DFT results

Formula  Symmetry  System  Method  Remark  Result  expt.
monoclinic NiPdGe₂  P2₁/m  -  DFT (r2SCAN)  -  energy of formation -0.33 eV/atom  -
Gd2CoSn4  Amm2  -  DFT (r2SCAN)  -  volume 24.1 Å³/atom  -
CsCrF4  P-62m  -  r2SCAN+U  -  volume 17.2 Å³/atom  volume 17.28 Å³/atom (293 K, diffraction)
tetragonal NaMgAs  P4/nmm  -  DFT (r2SCAN)  -  shear modulus 23 GPa; Young's modulus 57 GPa  -
orthorhombic SrH₂Cl₄  Fdd2  -  hybrid DFT (HSE06)  -  calculated band gap 7.01 eV  -
tetragonal Ti₄WC₄  I4/m  -  DFT (r2SCAN)  -  shear modulus 157 GPa; Young's modulus 386 GPa  -
tetragonal Y₂WO₆  I-42m  -  DFT (r2SCAN)  -  bulk modulus 133 GPa  -
monoclinic Mn₅Ti(PO₄)₆  P2₁  -  r2SCAN+U  -  net moment 0.00 μB/atom  -
V3AsN  Cmcm  -  DFT (r2SCAN)  -  volume 12.1 Å³/atom  -
olivine-type Na₂BeF₄  -  -  r2SCAN+rVV10  -  bulk modulus 45 GPa  -
GeI2Br2  C2/c  (31-2) surface  r2SCAN+rVV10  -  surface energy 0.12 J/m2  -
triclinic Ba₂B₁₀O₁₇  P-1  -  hybrid DFT (HSE06)  -  calculated least direct gap 7.72 eV  -
KCa(CO3)F  P-6m2  -  diffusion Monte Carlo on cohesion (with LDA's fixed nodes, against r2SCAN)  -  correction by diffusion Monte Carlo to the cohesive energy -0.08 eV per atom  -
CsLiZnTe2  I-4m2  -  r2SCAN+rVV10  -  density 4.98 g/cm³; energy above competing phases -39 meV/atom; cohesive energy 2.87 eV/atom  -
monoclinic Cu₂B₂SeS₃  C2  -  DFT (r2SCAN)  -  net moment 0.00 μB/atom  -
orthorhombic S₂Br₂  Aea2  -  r2SCAN+D4  -  volume 29.6 Å³/atom  volume 30.02 Å³/atom (diffraction)
ZnRh₂O₄ spinel  -  -  DFT (r2SCAN)  -  density 7.20 g/cm³; energy above competing phases -37 meV/atom; cohesive energy 4.53 eV/atom  -
orthorhombic CaMg₂Pd  Cmcm  -  DFT (r2SCAN)  -  calculated band gap 0.00 eV  -
orthorhombic CaW₂O₇  Cmc2₁  -  DFT (r2SCAN)  -  density 6.53 g/cm³; energy above competing phases 66 meV/atom; cohesive energy 6.36 eV/atom  -
cubic LiFe₃Ni₁₂(1 0 0) surface  Im-3m  -  DFT (r2SCAN)  -  surface energy 2.49 J/m2  -
orthorhombic PrMg₂Ni  Cmcm  double counting: fixed, bands: pbesol, kelvin: 600  PBEsol+DMFT at 600 K with a fixed double counting, paramagnetic  4f levels left out; 4f moments left out  paramagnet's gap by DMFT 0.0 eV; mass enhancement by DMFT 1.07; electronic heat capacity coefficient γ by DMFT, per formula unit 7.3 mJ/(mol K²); paramagnet's largest lasting local moment along one axis by DMFT 0.04 μB; largest instantaneous local moment along one axis by DMFT 0.92 μB  -
triclinic Hf₇ZrO₁₆(0 1 -1) surface  P1  -  DFT (r2SCAN)  -  surface energy 1.44 J/m2  -
FeNiP  P-62m  -  DFT (r2SCAN)  -  net moment 0.00 μB/atom  -
Dy3Co6Sn5  Immm  -  r2SCAN+DMFT at 600 K with a fixed double counting  4f levels left out  magnetic ions' share of the states at the poorer edge of the gap by DMFT, taken as 0 if there is no gap or a wide band sets it 0.00 %  -